First-principles data

Crystal, Symmetry, Case, Method, Remark, Calculated minimum direct band gap [eV], experimental value
Mo3WS8, Imm2, "+1.5% [001] uniaxial strain, lateral dimensions fixed", DFT (PBE), -, 1.487, -
kesterite Cu2ZnSnSe4, I-4, -1.5% biaxial strain in the (001) plane, DFT (r2SCAN), doubtful: the gap is so narrow that the bands may be crossed or inverted, 0.106, "unstrained Cu2ZnSnSe4 (tetragonal, I-4): band gap 1.0 eV"
MoSeTe, -, "nanosheet, under an in-plane biaxial strain of +1.2%", DFT (r2SCAN), -, 1.154, -
GaAlAsSb, Pmm2, -, DFT (PBEsol), doubtful: the gap is so narrow that the bands may be crossed or inverted, 0.258, -
InAl2N3, Cm, -, PBE0@PBE, -, 3.558, -
Li2S, Fm-3m, on the lattice of Li2Se, GW (G0W0@PBE), -, 5.400, -
Sb2S3, -, "nanosheet, uniaxial strain εxx = -0.8%, x ∥ shortest lattice vector", SCAN, -, 1.181, -
Cd2Mg2S3Te, P3m1, -, HSEsol, -, 1.050, -
B2NP, R3m, -, DFT (r2SCAN), -, 1.623, -
wurtzite BP, -, (0001)-plane biaxial strain: +1%, DFT (PBEsol), -, 2.626, "BP (F-43m): smallest direct gap 4.25 eV (film, photo- and electroreflectance)"
BN, Fmm2, +1% strain applied along the [010] axis, GFN1-xTB (tight binding), -, 3.865, "BN (hexagonal (h-BN), P63/mmc): smallest direct gap 6.45 eV (film, doped, 300 K, photocurrent excitation spectroscopy)"
LaYS3, P3m1, +0.5% uniaxial strain along [11-20], HSE06@PBE, -, 3.125, unstrained LaYS3 (P21/m): band gap 2.0 eV (at an unstated temperature)